DFT results

Experiment gives Cu2O (Pn-3m) at ambient pressure a band gap of 2.17 eV. DFT (PBEsol) predicts that Cu2O [Pn-3m] (at 8 GPa) has a calculated lowest direct bandgap of 0.687 eV. RPBE predicts that ScAlN2 [R3m] (cell parameters taken from GaAlN2) has a calculated lowest direct bandgap of 3.290 eV. DFT-LDA gives In3AlSb4 [P-43m] a calculated lowest direct bandgap of 0.151 eV. PBE+D3(BJ) gives antifluorite Na2Se [Fm-3m] (+1% equibiaxial strain in (001)) a calculated lowest direct bandgap of 1.977 eV. HSE06@PBE predicts that antifluorite Li2Te (at a pressure of 4.5 GPa) has a calculated lowest direct bandgap of 4.610 eV. Experiment gives CdS (P63mc) at ambient pressure a band gap of 2.4 eV (295 K). HSE06@PBE gives hexagonal CdS (at a pressure of 4 GPa) a calculated lowest direct bandgap of 2.259 eV. GW (G0W0@PBE) gives antifluorite Na2Te a calculated lowest direct bandgap of 3.491 eV. Experimentally, MgZnO2 (alloy, P63mc) has a band gap of 4.5 eV (film). GW (G0W0@PBE) predicts that MgZnO2 [P3m1] has a calculated lowest direct bandgap of 3.562 eV.